{"compound": "RbKPtC2", "space_group": "P3m1", "method": "rev-vdW-DF2", "average volume per atom [Å^3/atom]": 25.2}
{"compound": "tantalum aluminum carbide (Ta2AlC)", "space_group": "R3m, No. 160", "method": "HSE06", "mean density of states in a window of roughly ±0.2 eV centred on EF [states/eV per atom]": 0.270, "Fermi velocity averaged over the Fermi surface [10⁵ m/s]": 6.885}
{"compound": "CdInAlSe3Te", "space_group": "P1, No. 1", "system": "+3.6% uniaxial strain along [100]", "method": "HSE06", "computed band-gap energy [eV]": 2.14}
{"compound": "calcium cobalt silicide (CaCo2Si2)", "space_group": "I4/mmm, No. 139", "system": "+2.4% biaxial strain in the (001) plane", "method": "PBEsol", "lowest zone-center optical phonon frequency (negative if imaginary) [cm^-1]": 204.6}
{"compound": "intermetallic VMo3Cu4Al4", "space_group": "I4mm, No. 107", "system": "at 8 GPa", "method": "MN15-L", "computed band-gap energy [eV]": 0.00}
{"compound": "Rb2Zn2OSe2", "space_group": "C2/m", "method": "r2SCAN", "a-axis lattice constant [angstrom]": 12.35, "b [angstrom]": 4.079, "lattice parameter c [angstrom]": 7.820, "density ρ [g/cm3]": 4.693, "nearest-neighbor distance averaged over all atoms [angstrom]": 2.369, "cell angle beta (conventional cell) [deg]": 121.3}
{"compound": "nickel silver nitride (Ni3AgN)", "space_group": "Pm-3m, No. 221", "system": "-1.5% biaxial strain in the (001) plane", "method": "PBEsol", "remark": "without LO-TO splitting", "highest Γ-point phonon frequency [cm^-1]": 573}
{"compound": "MgCu2GeSe3Te", "space_group": "Cm, No. 8", "method": "HSEsol+SOC", "average volume per atom [Å^3/atom]": 23.5}
{"compound": "rhombohedral double perovskite Ba2BiSbO6", "system": "at 2 GPa", "method": "r2SCAN", "remark": "without LO-TO splitting", "highest Γ-point phonon frequency [cm^-1]": 699}
{"compound": "ZrSc2Pt3Pd3In3", "space_group": "Imm2, No. 44", "system": "+2% biaxial strain in the (100) plane", "method": "MS0", "mean density of states in a window of roughly ±0.4 eV centred on EF [states/eV per atom]": 0.474, "energy relative to the unstrained structure [meV atom⁻¹]": 9.232, "average of the two in-plane principal stresses (tension taken as positive) [GPa]": 4.242}
{"compound": "Cs2TlVSe4", "space_group": "I-42m", "system": "at 0.5 GPa", "method": "HSE06", "computed lowest direct bandgap [eV]": 2.488}
{"compound": "niobium telluride (NbTe)", "space_group": "P-6m2, No. 187", "method": "r2SCAN", "average volume per atom [Å^3/atom]": 21.7}
{"compound": "intermetallic RuIr2CuAl4", "space_group": "P4mm, No. 99", "method": "HISS", "computed band-gap energy [eV]": 0.00}
{"compound": "CuCNSe", "space_group": "R3m, No. 160", "system": "on the lattice of CuCNS", "method": "DD-r²SCANH", "computed lowest direct bandgap [eV]": 3.734}
{"compound": "MgSiO3", "space_group": "C2/m, No. 12", "system": "+1.6% biaxial strain in the (001) plane", "method": "PET-OMAD-S+D3(BJ) (machine-learned potential)", "average volume per atom [Å^3/atom]": 10.1, "experimental value": "unstrained MgSiO3 (Pbca): volume = 10.43 Å³/atom (diffraction)"}
{"compound": "intermetallic VWRhNi", "space_group": "Pmmm, No. 47", "method": "LDA", "mean density of states in a window of roughly ±0.2 eV centred on EF [states/eV per atom]": 0.652, "Fermi velocity averaged over the Fermi surface [10⁵ m/s]": 4.553}
{"compound": "Cu2CdGeS2Se2", "space_group": "Fmm2, No. 42", "system": "-2.4% biaxial strain in the (001) plane", "method": "LDA", "average volume per atom [Å^3/atom]": 20.1}
{"compound": "intermetallic La6Cu3Ni", "space_group": "Amm2, No. 38", "method": "r2SCAN", "mean density of states in a window of roughly ±0.4 eV centred on EF [states/eV per atom]": 1.040, "highest zone-center phonon frequency of the computed cell [cm^-1]": 119.7}
{"compound": "intermetallic Al3Ni2", "space_group": "Immm, No. 71", "system": "-1% biaxial strain in the (100) plane", "method": "BEEF-vdW", "mean density of states in a window of roughly ±0.2 eV centred on EF [states/eV per atom]": 0.431, "energy relative to the unstrained structure [meV atom⁻¹]": 1.967, "average of the two in-plane principal stresses (tension taken as positive) [GPa]": -2.334}
{"compound": "strontium lead selenide (SrPbSe2)", "space_group": "P4/mmm, No. 123", "method": "HSE06", "average volume per atom [Å^3/atom]": 30.1}
{"compound": "YTaAs", "space_group": "I4/mmm", "system": "+2.25% biaxial strain in the (001) plane", "method": "HSEsol", "energy relative to the unstrained structure [meV atom⁻¹]": 16.95, "average of the two in-plane principal stresses (tension taken as positive) [GPa]": 5.829}
{"compound": "lead tin sulfide (PbSnS3)", "space_group": "C2/m, No. 12", "method": "PBEsol", "average volume per atom [Å^3/atom]": 24.3}
{"compound": "LaZrCo2", "space_group": "P4/mmm", "method": "HSE06", "computed band-gap energy [eV]": 0.00}
{"compound": "Ca2AuO2Br", "space_group": "R-3m, No. 166", "system": "-4.5% biaxial strain in the (0001) plane", "method": "r2SCAN", "energy relative to the unstrained structure [meV atom⁻¹]": 34.55, "average of the two in-plane principal stresses (tension taken as positive) [GPa]": -6.501}
{"compound": "strontium magnesium silicide (SrMgSi4)", "space_group": "P6/mmm, No. 191", "method": "PET-MAD-S 1.6 (machine-learned potential)", "remark": "without LO-TO splitting", "highest Γ-point phonon frequency [cm^-1]": 309}
{"compound": "cadmium mercury zinc selenide (Cd2HgZnSe4)", "space_group": "Cm, No. 8", "system": "+0.8% biaxial strain in the (001) plane", "method": "HSE06", "remark": "without LO-TO splitting", "highest Γ-point phonon frequency [cm^-1]": 199}
{"compound": "intermetallic HfZrNi4", "space_group": "F-43m, No. 216", "method": "MACE-MPA-0 (machine-learned potential)", "remark": "without LO-TO splitting", "highest Γ-point phonon frequency [cm^-1]": 307}
{"compound": "Ga3NP2", "space_group": "Imm2, No. 44", "system": "on the lattice of Al3NP2", "method": "HSEsol", "computed band-gap energy [eV]": 1.20}
{"compound": "intermetallic Ca2PtBi3", "space_group": "R32, No. 155", "method": "r2SCAN", "remark": "doubtful: the cell and its end members may not have kept one structure", "CaBi–PtBi mixing energy (P63/mmc endmembers as reference) [meV atom⁻¹]": 112.4}
{"compound": "InGaAl2P4", "space_group": "P-42m", "system": "+2.4% uniaxial strain along [001]", "method": "r2SCAN", "avg. transverse strain εT [%]": -0.749}
{"compound": "lead tin zinc telluride (PbSnZn2Te4)", "space_group": "I-4, No. 82", "method": "PBEsol", "average volume per atom [Å^3/atom]": 35.0}
{"compound": "tin lead silicide (Sn3Pb6Si)", "space_group": "R3m, No. 160", "method": "r2SCAN", "remark": "without LO-TO splitting", "highest Γ-point phonon frequency [cm^-1]": 258}